First-principles data

| compound | space group | method | remark | result | experiment |
|---|---|---|---|---|---|
| Na3AsSe4 | P-421c | PET-MAD-S 1.6+D3(BJ) (machine-learned potential) | - | G_Hill 9.92 GPa; aggregate Young's modulus Y (VRH) 25.90 GPa; elastic tensor component C11 44.17 GPa; elastic tensor component C12 14.71 GPa; elastic tensor component C13 14.20 GPa; elastic tensor component C33 29.51 GPa | - |
| Al2InO6Sc | P-3m1 | SevenNet-l3i5 (machine-learned potential) | - | G_Hill 90.54 GPa; aggregate Young's modulus Y (VRH) 233.7 GPa; elastic tensor component C11 288.3 GPa; elastic tensor component C12 144.4 GPa; elastic tensor component C13 129.2 GPa; elastic tensor component C33 292.3 GPa | - |
| CrN3Ti2 | I4/mmm | PET-OMat-S (machine-learned potential) | - | G_Hill 141.6 GPa; aggregate Young's modulus Y (VRH) 356.0 GPa; elastic tensor component C11 456.4 GPa; elastic tensor component C12 170.9 GPa; elastic tensor component C13 125.2 GPa; elastic tensor component C33 444.2 GPa | - |
| AlGaInN3 | P2_1 | PET-OMat-S (machine-learned potential) | - | G_Hill 91.94 GPa; aggregate Young's modulus Y (VRH) 230.8 GPa; Poisson's ratio νH in the Hill approximation 0.255; HV (empirical estimate) 13.88 GPa; longitudinal sound velocity vl (polycrystalline) 7.084 km/s; vt (polycrystal) 4.061 km/s | - |
| MoSi6W2 | C2/m | MACE-MPA-0 (machine-learned potential) | - | G_Hill 193.4 GPa; aggregate Young's modulus Y (VRH) 474.2 GPa | - |
| zincblende silver monobromide | - | r²SCAN+D4 | - | G_Hill 1.65 GPa; aggregate Young's modulus Y (VRH) 4.86 GPa; elastic tensor component C11 34.82 GPa; elastic tensor component C12 33.61 GPa; elastic tensor component C44 3.14 GPa; Poisson's ratio νH in the Hill approximation 0.476 | AgBr (Fm-3m): shear modulus 8.8 GPa, Young's modulus 25.3 GPa, Poisson's ratio 0.401 (treated as isotropic solid) |
| CuGe2SrZn | I-4m2 | PET-OMat-S (machine-learned potential) | - | G_Hill 35.35 GPa; aggregate Young's modulus Y (VRH) 88.92 GPa; elastic tensor component C11 117.6 GPa; elastic tensor component C12 25.35 GPa; elastic tensor component C13 37.55 GPa; elastic tensor component C33 114.8 GPa | - |
| ordered YAl0.5Ga0.5O3 | R-3 | GGA-PBE | doubtful: the cell is unstable against strain in DFT | G_Hill 69.41 GPa; aggregate Young's modulus Y (VRH) 183.6 GPa; Poisson's ratio νH in the Hill approximation 0.323; longitudinal sound velocity vl (polycrystalline) 6.870 km/s; vt (polycrystal) 3.516 km/s; ΘD (elastic) 527.9 K | - |
| Cl5IMg3 | P31m | PET-OMAD-S+D3(BJ) (machine-learned potential) | - | G_Hill 12.49 GPa; aggregate Young's modulus Y (VRH) 31.52 GPa; frequency of the highest optical mode at Γ in the computed cell 338.5 1/cm; E_mix (ref. MgI2 and MgCl2, both P-3m1) 19.66 meV atom⁻¹; Poisson's ratio νH in the Hill approximation 0.262 | - |
| HfO9Pb3SnZr | Cm | MACE-MPA-0 (machine-learned potential) | - | G_Hill 55.08 GPa; aggregate Young's modulus Y (VRH) 143.6 GPa; frequency of the highest optical mode at Γ in the computed cell 728.0 1/cm; E_mix (ref. Pb3ZrSn2O9 and Pb3ZrHf2O9, both Cm) -2.101 meV atom⁻¹ | - |
| Zn2Cd3S4Te | I-4m2 | PET-OMat-S (machine-learned potential) | - | G_Hill 19.34 GPa; aggregate Young's modulus Y (VRH) 51.75 GPa; elastic tensor component C11 85.63 GPa; elastic tensor component C12 27.99 GPa; elastic tensor component C13 45.53 GPa; elastic tensor component C33 70.28 GPa | - |
| AlCo2Cu2 | Imm2 | EAM (force field) | doubtful: it relaxed to a cell whose proportions differ from the given one's by over 8% | G_Hill 34.70 GPa; aggregate Young's modulus Y (VRH) 92.54 GPa; Poisson's ratio νH in the Hill approximation 0.334; longitudinal sound velocity vl (polycrystalline) 4.383 km/s; vt (polycrystal) 2.190 km/s; ΘD (elastic) 315.3 K | - |
| AlAsGa2P2 | P3m1 | GFN1-xTB (tight binding) | - | G_Hill 30.86 GPa; aggregate Young's modulus Y (VRH) 78.71 GPa; elastic tensor component C11 105.8 GPa; elastic tensor component C12 41.36 GPa; elastic tensor component C13 29.52 GPa; elastic tensor component C33 113.0 GPa | - |
| H2LaO2Y | P4/nmm | MACE-MPA-0 (machine-learned potential) | - | G_Hill 58.31 GPa; aggregate Young's modulus Y (VRH) 148.3 GPa; elastic tensor component C11 182.1 GPa; elastic tensor component C12 71.99 GPa; elastic tensor component C13 68.69 GPa; elastic tensor component C33 191.5 GPa | - |
| ordered Mg0.8Zn0.2O | R-3m | GGA-PBEsol | - | G_Hill 107.8 GPa; aggregate Young's modulus Y (VRH) 265.7 GPa; elastic tensor component C11 327.3 GPa; elastic tensor component C12 89.90 GPa | - |
| CdAl4 | R-3m | SevenNet-0 (machine-learned potential) | - | G_Hill 12.34 GPa; aggregate Young's modulus Y (VRH) 34.72 GPa; elastic tensor component C11 97.94 GPa; elastic tensor component C12 64.28 GPa; elastic tensor component C13 45.37 GPa; elastic tensor component C33 69.34 GPa | - |
| BaO6SnSrTi | F-43m | r2SCAN meta-GGA | - | G_Hill 107.4 GPa; aggregate Young's modulus Y (VRH) 266.9 GPa; frequency of the highest optical mode at Γ in the computed cell 793.9 1/cm | - |
| Al2As2GaN | Imm2 | PET-OMAD-S (machine-learned potential) | - | G_Hill 49.06 GPa; aggregate Young's modulus Y (VRH) 123.8 GPa; Poisson's ratio νH in the Hill approximation 0.261; longitudinal sound velocity vl (polycrystalline) 5.877 km/s; vt (polycrystal) 3.340 km/s; ΘD (elastic) 421.1 K | - |
| Cu3S3SeTa | R3m | PET-OMAD-S+D3(BJ) (machine-learned potential) | - | G_Hill 26.50 GPa; aggregate Young's modulus Y (VRH) 66.97 GPa; frequency of the highest optical mode at Γ in the computed cell 404.1 1/cm; E_mix (ref. Cu3TaS4 and Cu3TaSe4, both P-43m) -3.661 meV atom⁻¹; Poisson's ratio νH in the Hill approximation 0.264; longitudinal sound velocity vl (polycrystalline) 3.741 km/s | - |
| ScZnAlO4 | R3m | DFT-LDA | - | G_Hill 73.20 GPa; aggregate Young's modulus Y (VRH) 195.8 GPa; elastic tensor component C11 305.0 GPa; elastic tensor component C12 152.3 GPa; elastic tensor component C13 141.8 GPa | - |
| ordered GeSe0.5S0.5 | Pm | rev-vdW-DF2 | - | G_Hill 25.65 GPa; aggregate Young's modulus Y (VRH) 63.71 GPa; E_mix (ref. GeS and GeSe, both R3m) 8.188 meV atom⁻¹; Poisson's ratio νH in the Hill approximation 0.242; longitudinal sound velocity vl (polycrystalline) 4.010 km/s; vt (polycrystal) 2.339 km/s | - |
| AlSb | F-43m | PBE+D4 | - | G_Hill 30.12 GPa; aggregate Young's modulus Y (VRH) 76.16 GPa; elastic tensor component C11 81.71 GPa; elastic tensor component C12 39.98 GPa; elastic tensor component C44 38.51 GPa; Poisson's ratio νH in the Hill approximation 0.264 | shear modulus 31.9 GPa, Young's modulus 79.4 GPa (zincblende, isotropic polycrystal average), C11 87.7 GPa, C12 43.4 GPa (single crystal, 300 K), C44 40.8 GPa, Poisson's ratio 0.33 (zincblende) |
| manganese(II) pyrovanadate | C2/m | r2SCAN meta-GGA | - | G_Hill 40.82 GPa; aggregate Young's modulus Y (VRH) 109.5 GPa; largest atomic spin magnetic moment 4.358 Bohr magnetons; Poisson's ratio νH in the Hill approximation 0.342; longitudinal sound velocity vl (polycrystalline) 6.576 km/s; vt (polycrystal) 3.223 km/s | Mn2V2O7 (alpha, triclinic, P-1): ordered moment 5.19 μB (single crystal, for Mn, 4 K, single-crystal neutron diffraction refinement) |
| Ga3O6Sc | R3 | GGA-PBEsol | - | G_Hill 78.24 GPa; aggregate Young's modulus Y (VRH) 202.8 GPa; frequency of the highest optical mode at Γ in the computed cell 656.6 1/cm; E_mix (ref. Sc2O3 and Ga2O3, both R-3) 34.13 meV atom⁻¹; Poisson's ratio νH in the Hill approximation 0.296; longitudinal sound velocity vl (polycrystalline) 6.981 km/s | - |